Formula	Symmetry	System	Theory	Remark	Result	observed
silver gallium aluminum selenide (AgGa₄AlSe₈)	P4̄2m	same cell size and shape as AgIn₄AlSe₈	GGA-PBEsol	doubtful: the gap is so narrow that the bands may be inverted	harmonic average of the effective mass of holes over crystal directions 1.133 m_e	-
Ti6Ga2Se	Fm-3m	-	HSE	-	min. optical phonon freq. at Γ (imag. as negative) 118.1 cm-1	-
zirconium tungsten silicide (Zr₂WSi₂)	P4/mbm	-	vdW-DF	-	electronic density of states near the Fermi level (within about 0.2 eV) 0.368 states/eV per atom	-
Mg2RuH6	Fm-3m	+1% uniaxial strain along [111]	r²SCAN	-	mean atomic volume 8.0 Å³/atom	-
cadmium rhodium telluride (CdRhTe)	F4̄3m	-	r²SCAN	-	ΔHf -0.24 eV/atom	-
magnesium manganese indium selenide (MgMnIn₄Se₈)	R3m	-	PET-OMat-S (machine-learned potential)	not the ground state	mean atomic volume 26.6 Å³/atom	-
normal spinel magnesium aluminium oxide	-	-0.75% uniaxial deformation along [111]	MACE-MPA-0 (machine-learned potential)	-	mean atomic volume 9.7 Å³/atom	unstrained MgAl2O4 (Fd-3m): volume 9.42 Å³/atom (diffraction)
indium aluminum selenide (InAlSe₂)	I4̄2d	at 2 gigapascals	PET-OMAD-S (machine-learned potential)	-	mean atomic volume 24.7 Å³/atom	-
C2HgN2S2	Cmce	-	HSE06+D3(BJ)	-	calculated band gap 2.56 eV	-
hafnium zirconium carbide (HfZrC₂)	P3̄m1	-	r²SCAN	-	ΔHf -1.01 eV/atom	-
Br3 Cl1 Cs2 Ge1	Immm	(001)-plane biaxial strain: -2%	HSE	-	calculated lowest direct bandgap 1.766 eV; harmonic average of the effective mass of holes over crystal directions 0.176 m_e; strain energy Es 4.455 meV per atom; average in-plane stress (tensile positive) -0.952 GPa	-
Co-Fe-Ni compound Co₃Fe₂Ni₂	Imm2	at 15 gigapascals	GGA-PBEsol	-	mean atomic volume 9.8 Å³/atom	-